## Ti6AlSiC4 (space group P-6m2), +2% biaxial strain in the (0001) plane
GGA-PBE results
strain perpendicular to the (0001) plane: -1.015 %

## tetragonal YSiGeNbS8 (space group #119), -3% biaxial strain parallel to (001)
GGA-PBE results
theoretical minimum direct band gap: 0.809 eV

## orthorhombic Ru3NiCuAl3 (space group #38)
MACE-MPA-0 (machine-learned potential) results
incompressibility: 181 GPa

## RbLiFBr (space group R3m)
RPBE results
cell volume per atom: 26.6 Å³ per atom

## rhombohedral K2Li2AsBr (space group #160), 0.5 GPa
HSEsol results
theoretical minimum direct band gap: 0.867 eV

## WS2, sheet, uniaxial strain of +1.5% parallel to the shortest primitive vector
DFT-LDA results
CBM depth below vacuum: 4.16 eV

## monoclinic Ni4B3 (space group #15)
DFT-LDA results
a-axis length: 6.261 Å
b: 4.789 Å
c-axis length: 7.710 Å
ρ_calc: 7.846 g/cm3
mean NN distance: 1.954 Å
interaxial angle β in the conventional cell: 101.9 deg
measured: a = 6.428, b = 4.88, c = 7.819 Å (crystal structure refinement, on the paper's own axes), density = 7.43 g/cm³ (monoclinic, theoretical density from lattice)

## ScInN2 (space group R-3m), +0.8% biaxial strain in the (0001) plane
GGA-PBEsol results
strain energy: 2.045 meV/atom
direction-averaged in-plane stress σip (positive for tension): 3.428 GPa

## orthorhombic Ti2WNbRu4 (space group #47)
r²SCAN results
cell volume per atom: 14.8 Å³ per atom

## monoclinic ordered GeS0.25Se0.625Te0.125 (space group #6)
rev-vdW-DF2 results
cell volume per atom: 23.5 Å³ per atom

## CuI (space group R3m)
PBE+D3(BJ) results
cell volume per atom: 26.5 Å³ per atom
measured: CuI (F-43m): volume = 27.74 Å³/atom (diffraction)

## CrTiCN (space group Cm), +0.75% biaxial strain in the (001) plane
GGA-PBEsol results
density of states within about 0.4 eV of the Fermi energy: 0.388 states/eV per atom
highest spin moment of any atom: 1.759 Bohr magnetons
strain energy: 1.793 meV/atom
direction-averaged in-plane stress σip (positive for tension): 4.446 GPa

## Pb3SnTe4 (space group Cmmm)
PET-OMat-S (machine-learned potential) results
Hill shear modulus: 18.54 GPa
Young's modulus (Voigt–Reuss–Hill average): 47.74 GPa
Poisson's ratio (Voigt–Reuss–Hill average): 0.288
polycrystalline longitudinal sound velocity: 2.890 km s⁻¹
polycrystalline transverse sound velocity: 1.578 km s⁻¹
Debye characteristic temperature from elastic data: 160.4 K

## MgHg4S5 (space group I-4)
r2SCAN+D4 results
reciprocal of the direction-averaged inverse hole effective mass: 0.207 m_e

## tetragonal TiPtSiP (space group #129)
optB88-vdW results
density of states within about 0.2 eV of the Fermi energy: 0.475 states/eV per atom

## hexagonal ordered AlSe0.5S0.5 (space group #187)
DFT-LDA results
cell volume per atom: 22.4 Å³ per atom

## monoclinic ordered WTaS0.5Te3.5 (space group #8)
r²SCAN results
remark: doubtful
density of states within about 0.4 eV of the Fermi energy: 0.457 states/eV per atom

## Pb2ZrTiO6 (space group I4/m), +2% biaxial strain in the (110) plane, other dimensions held
GGA-PBEsol results
mean NN distance: 2.129 Å
distance from oxygen to the closest atom in its first coordination shell: 1.957 Å
first-shell O bond distance (max.): 2.127 Å

## ScBi2GaO6 (space group R-3), -3% biaxial strain in the (0001) plane
GGA-PBEsol results
theoretical minimum direct band gap: 2.533 eV

## 1T-TiSe2, 2 GPa
vdW-DF-C09 results
cell volume per atom: 20.2 Å³ per atom
measured: TiSe2 (P-3m1) at ambient pressure: volume = 21.80 Å³/atom (diffraction)

## tetragonal AgCuAl2Se4 (space group #82)
GGA-PBEsol results
lowest optical-branch frequency at the BZ center (negative for an imaginary mode): 39.79 cm-1

## orthorhombic TaWMo (space group #42), under uniaxial strain of +1.5% in the [100] direction
PET-OMat-S (machine-learned potential) results
strain energy: 3.251 meV/atom
applied uniaxial stress (σ > 0 for tension): 4.166 GPa

## orthorhombic ordered Na0.5Li0.5SbSe2 (space group #25), under uniaxial strain of -1% in the [001] direction
GGA-PBE results
strain energy: 0.211 meV/atom
applied uniaxial stress (σ > 0 for tension): -0.275 GPa

## orthorhombic CoCuAl2 (space group #67), under biaxial strain of +3% in the (001) plane, other dimensions fixed
PET-OMAD-S (machine-learned potential) results
strain energy: 24.13 meV/atom
direction-averaged in-plane stress σip (positive for tension): 9.898 GPa

## zinc-blende SnC
GW (G₀W₀@PBE) results
theoretical bandgap energy: 1.22 eV

## tetragonal Ba2TiPbO6 (space group #87), lattice parameters set to Ba2ZrPbO6 values
HSE results
theoretical minimum direct band gap: 2.259 eV

## orthorhombic PdCuAuSn (space group #25), -2.4% biaxial strain parallel to (100)
GGA-PBE results
cell volume per atom: 16.7 Å³ per atom

## orthorhombic HfGeO4 (space group #65)
MACE-MPA-0+D3(BJ) (machine-learned potential) results
cell volume per atom: 11.0 Å³ per atom
measured: HfGeO4 (I41/a): volume = 10.34 Å³/atom (diffraction)

## trigonal ordered Cd0.75Zn0.25S (space group #156)
HSE06@PBE results
theoretical bandgap energy: 2.36 eV

## WTe2, sheet, isotropic in-plane strain of -0.8%
GGA-PBEsol results
remark: without LO-TO splitting
ω_max(Γ): 248 cm-1

## Sc2O3 (space group R-3c)
r²SCAN results
formation energy per atom: -3.84 eV per atom
measured: Sc2O3 (Ia-3): formation enthalpy = -1909.9 kJ/mol (298 K)

## rhombohedral InAlO3 (space group #161)
SevenNet-0 (machine-learned potential) results
cell volume per atom: 10.6 Å³ per atom